Computed values

ordered Ge0.25Si0.75O2 [C2/m, #12] by revPBE+D3(BJ) => calculated Eg 3.73 eV
hafnium mononitride [P63/mmc, #194] by PBEsol => volume per atom 11.5 Å3/atom; vs observed: HfN (Fm-3m): volume = 11.53 Å³/atom (diffraction)
Ga3P2As [P-3m1, #164] by r2SCAN+D3(BJ) => calculated Eg 0.00 eV
Li2ClF [P4/mmm], +3% uniaxial strain along [100], other dimensions held by PBE => softest optical mode frequency at q = 0 (negative if unstable) -258.0 1/cm, average high-frequency dielectric constant 2.511, zero-frequency electronic refractive index (directional average) 1.585
ordered Sn0.3Si0.7 [Imm2, #44] by HSE06@PBE (remark: doubtful: the step to a band edge, which was taken from another method's bands, may not hold here) => calculated Eg 0.82 eV
Ni-Cu-In compound NiCuIn [P3m1, #156] by SevenNet-0 (machine-learned potential) => C44 46.13 GPa, polycrystalline Poisson's ratio ν (Hill average) 0.433
rhombohedral BiAlO3 [R3c], at 5 GPa by PBEsol => a-axis length 5.327 Å, unit-cell parameter c 13.09 Å, D_calc 8.795 g/cm^3, mean nearest-neighbour (NN) spacing 1.969 Å, shortest Al nearest-neighbour distance 1.874 Å, d_max from Al to its first coordination shell 1.941 Å; vs observed: BiAlO3 (R3c) at ambient pressure: a = 5.375, c = 13.391 Å (powder); BiAlO3 (perovskite, R3c) at ambient pressure: density = 8.201 g/cm³ (from unit-cell volume)
Ga8SeS7 [P3m1], at 0.5 GPa by LDA => calculated Eg 1.27 eV
cubic lanthanum aluminum oxide, (001) biaxial strain, ε = +0.8% by PBEsol => effective mass of electrons 0.52 m0
ordered CsSnBr1.5I1.5 [Pmmm, #47], (001) biaxial strain, ε = -0.75% by LDA (remark: doubtful) => energy relative to the unstrained structure 0.893 meV/atom
cesium rubidium indium fluoride Cs2RbInF6 [Fm-3m, #225] by PET-OMat-S (machine-learned potential) => volume per atom 22.3 Å3/atom
ordered GeS0.5Se0.5 [R-3m, #166] by r2SCAN => volume per atom 20.9 Å3/atom